Simulation summary

PdNi [Imma] | PBEsol | density of states N(E) averaged over approximately EF ± 0.4 eV: 1.482 states/eV per atom | spin polarization ratio near the Fermi energy: -58.91 % | maximum site-projected spin moment: 0.835 Bohr magnetons | energy relative to the R-3m ordering: -9.877 meV/atom
MnBi2Te4 [R-3m] | r²SCAN | calculated bandgap energy: 0.70 eV; vs experimental value: band gap = 0.17 eV (single crystal, 30 K, infrared interband onset)
Pb2Si3CGe4 [R3m] | PBE | density of states N(E) averaged over approximately EF ± 0.2 eV: 0.206 states/eV per atom
MgW [Cmmm], +1.5% equibiaxial strain in (001) | LDA | volume: 16.7 Å^3/atom; vs experimental value: unstrained MgW (P2/c): volume = 32.58 Å³/atom (diffraction)